First-principles data

At the LDA level, AgCu2Sn (space group P2_1/m, no. 11) shows a DOS near EF (about ±0.2 eV) of 0.283 states/eV per atom.
At the PBE0@PBE level, Si7Ge (space group Cm) shows a calculated widest band gap in the vicinity of the Fermi level of 1.586 eV and a calculated E_LUMO − E_HOMO of 1.586 eV.
At the PBE level, the (010) α-HGaO2 surface (6.0 Å thin film) shows a calculated energy gap of 3.0 eV. In experiments on HGaO2 (Pnma), the band gap is 4.9 eV (nanostructure, UV-vis absorption).
At the PBE+D3(BJ) level, HfTi4Se10 (space group P-3m1, no. 164) shows a lattice constant a of 3.535 Å and a lattice constant c of 29.37 Å.
At the PBE level, the (0001) surface of Sc2O3 (space group R-3c) (9.6 Å film) shows an average nearest-neighbor distance of 2.032 Å, a separation of the film's two opposite outermost atomic planes of 7.085 Å and a closest atom–atom distance of 1.952 Å.
At the PBE level, an aluminum substitutional on lead (Al_Pb) (8-fold site) in alpha-lead orthovanadate (1 out of 6) shows a net μ_spin per cell of 1 μ_B and a maximum site-projected spin moment of 0.380 μ_B.
According to PBEsol, the (110) B2 nickel monoaluminide surface (12.3 Å thin film) (remark: doubtful: it includes the strain energy of another functional's geometry) has a specific surface energy of 1.8 J m-2.
According to LDA, the (100) face of TiSi (titanium monosilicide) (space group Cmmm, no. 65) (9.1 Å thin film) has a DOS near EF (about ±0.2 eV) of 0.845 states/eV per atom.
At the PBE0 level, the (001) Ga2Al2SiO8 surface (space group C2/m, no. 12) (7.5 Å thin film) shows a calculated energy gap of 4.0 eV.
According to PBE, the (010) Sn2Ge2SeTe3 surface (space group Cm, no. 8) (10.8 Å thin film) has an ionization potential of 4.7 eV.
According to PET-OMAD-S+D3(BJ) (machine-learned potential), AlInSb2 (space group P-4m2, no. 115) has a polycrystalline shear modulus in the Voigt-Reuss-Hill approximation of 23.49 GPa, a VRH-averaged elastic modulus E of 60.92 GPa, an alloy formation enthalpy from the F-43m parent compounds InSb and AlSb of 6.634 meV atom⁻¹, an isotropic Poisson ratio (VRH) of 0.297, a polycrystalline longitudinal sound velocity of 3.944 km/s and a S-wave velocity of the polycrystalline material of 2.119 km/s.
According to MACE-MPA-0 (machine-learned potential), Cu2SeBr (space group R3m, no. 160) has a single-crystal elastic constant C44 of 12.09 GPa, an isotropic Poisson ratio (VRH) of 0.370, a polycrystalline longitudinal sound velocity of 3.332 km/s, a S-wave velocity of the polycrystalline material of 1.512 km/s and an elastic-constant Debye temperature TD of 179.4 K.